DFT (r2SCAN) gives Ti5W3CN3 in Imm2 a lattice constant a of 6.079 Å, a lattice parameter b of 7.002 Å, a c lattice constant of 6.997 Å, a ρ of 9.421 g/cm³, a mean nearest-neighbour distance of 2.033 Å and a minimum first-shell coordination distance d_min of N of 2.000 Å.
HSE06+D3(BJ) predicts that C8H8I4 in P21/c (+3% uniaxial strain along [010], other dimensions held) has a computed band gap of 3.52 eV.
DFT (PBEsol) predicts that Y3Se2 in R-3m has an average volume per atom of 25.5 Å³/atom.
TM gives Sc4Hf2TlIn in P4/mmm (+1.5% (001) biaxial strain) a DOS within ~0.4 eV of EF of 1.011 states/eV per atom.
DFT (r2SCAN) predicts that Mg4MnPd5 in P4/mmm (remark: not the ground state) has a net magnetic moment μ of 0.46 Bohr magnetons per atom.
hybrid DFT (HSE06) gives Ti2CoMg in F-43m (remark: doubtful) a DOS within ~0.2 eV of EF of 0.327 states/eV per atom, a degree of spin polarisation around EF of 35.87 % and a maximum local spin moment of 1.802 μ_B.
PET-OMat-S (machine-learned potential) gives MnPtCu2 in P4/mmm a min. optical phonon freq. at Γ (imag. as negative) of 134.4 cm-1.
DFT (r2SCAN) gives Zr3CuN in Cmcm an E_form of -0.96 eV atom⁻¹.
MGGAC gives InAlS2 in C2/c a computed band gap of 0.50 eV.
HSE06+D3(BJ) gives Se3Te2 in Cc (+2.4% biaxial strain in the (001) plane) a computed band gap of 1.53 eV. As measured, Te0.4Se0.6 (alloy, P3121) has a band gap of 1.25 eV (film, transmittance and reflectance).
DFT (PBEsol) predicts that Ba2LaTaO6 in R-3 (under uniaxial strain of -0.75% in the [1-100] direction) (remark: doubtful: the cells may differ in a second way, such as a distortion that only some of them made, so their differences needn't come from the stated change) has a computed band gap of 3.56 eV.
MACE-MPA-0 (machine-learned potential) predicts that HgIn4Bi4Te in R3m has an incompressibility of 35 GPa.
DFT (r2SCAN) gives CoNi2Si3 in P4/mmm a computed band gap of 0.00 eV.
HISS predicts that NiCuSn in Imma (P = 4.5 GPa) has a computed band gap of 0.00 eV.
DFT (r2SCAN) predicts that SnSeO in P3_1 has a directionally averaged hole effective mass (harmonic mean) of 1.368 mₑ, a VRH shear modulus G of 10.85 GPa, a Hill-averaged Young's modulus of 28.06 GPa, a C11 of 30.51 GPa and a C12 of 15.89 GPa.
HSE12s predicts that CrTa4VB6 in P2/m has a computed band gap of 0.00 eV.
DFT (r2SCAN) predicts that MnFe6Ge6 in P6/mmm has an average volume per atom of 13.6 Å³/atom.
DFT (r2SCAN) gives CdHg3Te4 in Pmn21 (-2.25% biaxial strain in the (001) plane, other dimensions held) a mean nearest-neighbour distance of 2.801 Å, a minimum first-shell coordination distance d_min of Te of 2.797 Å and a distance from tellurium to the furthest atom in its first coordination sphere of 2.811 Å.
rev-vdW-DF2 gives CaB2F8 in P-3m1 (remark: doubtful) an average volume per atom of 12.4 Å³/atom. As measured, CaB2F8 (Pbca) has a volume of 12.56 Å³/atom (diffraction).
MACE-MPA-0 (machine-learned potential) gives VWTa2C4 in R-3m an incompressibility of 347 GPa.
WC predicts that CaZnPH in P6_3mc has an electron band mass of 0.38 mₑ.
DFT (PBEsol) predicts that CdRuGa in Cmcm has an average volume per atom of 16.5 Å³/atom.
MS2 predicts that Ga3Al3N5Sb in Pmm2 has a DOS within ~0.4 eV of EF of 0.108 states/eV per atom.
DFT (LDA) gives Pb2Hg2STe3 in C2/m a DOS within ~0.2 eV of EF of 0.252 states/eV per atom.